{"compound": "orthorhombic thallium iron oxide (TlFeO2)", "space_group": "No. 46", "method": "r2SCAN+U+rVV10", "maximum atomic magnetic moment μ_max [Bohr magnetons]": 3.69, "volume magnetization μ_0M [T]": 0.00, "ferromagnetic stabilization energy relative to the lowest competing magnetic order [meV per magnetic atom]": -307}
{"compound": "orthorhombic europium gallium oxide (EuGa2O4)", "space_group": "No. 20", "method": "r2SCAN+rVV10", "remark": "the magnetic order is undecided", "maximum atomic magnetic moment μ_max [Bohr magnetons]": 6.66, "volume magnetization μ_0M [T]": 0.79, "Fermi-level spin polarization magnitude [%]": 91, "ferromagnetic stabilization energy relative to the lowest competing magnetic order [meV per magnetic atom]": 1}
{"compound": "tetragonal europium gallium telluride (EuGa2Te4)", "space_group": "No. 97", "method": "GGA-PBE", "maximum atomic magnetic moment μ_max [Bohr magnetons]": 6.88, "volume magnetization μ_0M [T]": 0.00, "Fermi-level spin polarization magnitude [%]": 0.0, "ferromagnetic stabilization energy relative to the lowest competing magnetic order [meV per magnetic atom]": -1}
{"compound": "BaMnSbF", "space_group": "P4/nmm", "measured": "ordered moment = 3.66 μB (tetragonal ZrCuSiAs-type, for Mn, 4 K, neutron powder diffraction)", "method": "r2SCAN+U", "maximum atomic magnetic moment μ_max [Bohr magnetons]": 4.43, "volume magnetization μ_0M [T]": 0.00, "ferromagnetic stabilization energy relative to the lowest competing magnetic order [meV per magnetic atom]": -200.4}
{"compound": "tetragonal UOS", "space_group": "No. 129", "measured": "ordered moment = 2 μB (PbFCl type, for U)", "method": "r²SCAN", "maximum atomic magnetic moment μ_max [Bohr magnetons]": 1.69, "volume magnetization μ_0M [T]": 0.00, "ferromagnetic stabilization energy relative to the lowest competing magnetic order [meV per magnetic atom]": -81.6}
{"compound": "NaYTc2O6", "space_group": "P21/m", "method": "r²SCAN", "maximum atomic magnetic moment μ_max [Bohr magnetons]": 1.53, "volume magnetization μ_0M [T]": 0.00, "ferromagnetic stabilization energy relative to the lowest competing magnetic order [meV per magnetic atom]": -220}
{"compound": "cubic lanthanum manganese vanadium oxide (LaMn3V4O12)", "space_group": "No. 204", "method": "r²SCAN", "maximum atomic magnetic moment μ_max [Bohr magnetons]": 3.61, "volume magnetization μ_0M [T]": 1.13, "Fermi-level spin polarization magnitude [%]": 100}
{"compound": "tetragonal manganese iron sulfide (MnFeS2)", "space_group": "No. 122", "method": "r²SCAN", "maximum atomic magnetic moment μ_max [Bohr magnetons]": 4.07, "volume magnetization μ_0M [T]": 0.15, "ferromagnetic stabilization energy relative to the lowest competing magnetic order [meV per magnetic atom]": -243.5}
{"compound": "cubic tungsten fluoride (WF3)", "space_group": "No. 221", "method": "HSE06+D3", "maximum atomic magnetic moment μ_max [Bohr magnetons]": 1.43, "volume magnetization μ_0M [T]": 0.00, "ferromagnetic stabilization energy relative to the lowest competing magnetic order [meV per magnetic atom]": -191}
{"compound": "Mn2FeSbO6", "space_group": "P21/c", "method": "r2SCAN+U", "maximum atomic magnetic moment μ_max [Bohr magnetons]": 4.20}
{"compound": "KCuCoSe2", "space_group": "Cccm", "method": "GGA-PBE", "maximum atomic magnetic moment μ_max [Bohr magnetons]": 1.99, "volume magnetization μ_0M [T]": 0.00, "Fermi-level spin polarization magnitude [%]": 0.0, "ferromagnetic stabilization energy relative to the lowest competing magnetic order [meV per magnetic atom]": -24}
{"compound": "MnF3", "space_group": "C2/m", "measured": "MnF3 (monoclinic, C2/c): ordered moment = 4 μB (for Mn, 4.2 K)", "method": "HSE", "maximum atomic magnetic moment μ_max [Bohr magnetons]": 3.26, "volume magnetization μ_0M [T]": 0.00, "ferromagnetic stabilization energy relative to the lowest competing magnetic order [meV per magnetic atom]": -4}
{"compound": "tetragonal cobalt oxide (CoO)", "space_group": "No. 129", "measured": "CoO (NaCl type, Fm-3m): ordered moment = 3.8 μB (for Co, extrapolated to 0 K)", "method": "r2SCAN+U+rVV10", "maximum atomic magnetic moment μ_max [Bohr magnetons]": 2.50, "volume magnetization μ_0M [T]": 0.00, "ferromagnetic stabilization energy relative to the lowest competing magnetic order [meV per magnetic atom]": -73.3}
{"compound": "cubic manganese nickel arsenide (MnNi2As)", "space_group": "No. 225", "method": "r²SCAN", "maximum atomic magnetic moment μ_max [Bohr magnetons]": 3.76, "volume magnetization μ_0M [T]": 1.05, "Fermi-level spin polarization magnitude [%]": 19, "ferromagnetic stabilization energy relative to the lowest competing magnetic order [meV per magnetic atom]": 62}
{"compound": "cubic RaSrCrTaO6", "space_group": "No. 216", "method": "r²SCAN", "maximum atomic magnetic moment μ_max [Bohr magnetons]": 2.40, "volume magnetization μ_0M [T]": 0.00, "ferromagnetic stabilization energy relative to the lowest competing magnetic order [meV per magnetic atom]": -23.2}
{"compound": "FeRhSn", "space_group": "F-43m", "method": "GGA-PBE", "maximum atomic magnetic moment μ_max [Bohr magnetons]": 2.96, "volume magnetization μ_0M [T]": 0.63, "Fermi-level spin polarization magnitude [%]": 100, "ferromagnetic stabilization energy relative to the lowest competing magnetic order [meV per magnetic atom]": 152}
{"compound": "tetragonal cerium nickel arsenide (CeNiAs2)", "space_group": "No. 129", "method": "r²SCAN", "maximum atomic magnetic moment μ_max [Bohr magnetons]": 0.76, "volume magnetization μ_0M [T]": 0.01, "Fermi-level spin polarization magnitude [%]": 4}
{"compound": "RbNi3Te3", "space_group": "Fmmm", "method": "r2SCAN+rVV10", "remark": "the magnetic order is undecided", "maximum atomic magnetic moment μ_max [Bohr magnetons]": 0.53, "volume magnetization μ_0M [T]": 0.11, "Fermi-level spin polarization magnitude [%]": 31, "ferromagnetic stabilization energy relative to the lowest competing magnetic order [meV per magnetic atom]": 0.0}
{"compound": "rhombohedral Fe-Co compound Fe4Co3", "space_group": "No. 166", "method": "r²SCAN", "maximum atomic magnetic moment μ_max [Bohr magnetons]": 3.01, "volume magnetization μ_0M [T]": 2.44, "Fermi-level spin polarization magnitude [%]": 34, "ferromagnetic stabilization energy relative to the lowest competing magnetic order [meV per magnetic atom]": 165}
{"compound": "hexagonal niobium manganese arsenide (NbMnAs)", "space_group": "No. 189", "method": "GGA-PBE", "maximum atomic magnetic moment μ_max [Bohr magnetons]": 2.21, "Fermi-level spin polarization magnitude [%]": 6}
{"compound": "LiGdSi", "space_group": "P-62m", "method": "r²SCAN", "maximum atomic magnetic moment μ_max [Bohr magnetons]": 7.13, "volume magnetization μ_0M [T]": 0.44, "Fermi-level spin polarization magnitude [%]": 23, "ferromagnetic stabilization energy relative to the lowest competing magnetic order [meV per magnetic atom]": -12}
{"compound": "MgV3O4", "space_group": "R-3m", "method": "r2SCAN+U", "maximum atomic magnetic moment μ_max [Bohr magnetons]": 2.15, "volume magnetization μ_0M [T]": 0.00, "ferromagnetic stabilization energy relative to the lowest competing magnetic order [meV per magnetic atom]": -415}
{"compound": "CeMg5As4", "space_group": "C2/m", "method": "GGA-PBE", "maximum atomic magnetic moment μ_max [Bohr magnetons]": 1.10, "volume magnetization μ_0M [T]": 0.07, "Fermi-level spin polarization magnitude [%]": 68, "ferromagnetic stabilization energy relative to the lowest competing magnetic order [meV per magnetic atom]": 1}
{"compound": "triclinic RbMn(OH)4", "space_group": "No. 2", "method": "r2SCAN+U+rVV10", "maximum atomic magnetic moment μ_max [Bohr magnetons]": 3.38, "volume magnetization μ_0M [T]": 0.00, "ferromagnetic stabilization energy relative to the lowest competing magnetic order [meV per magnetic atom]": -1.1}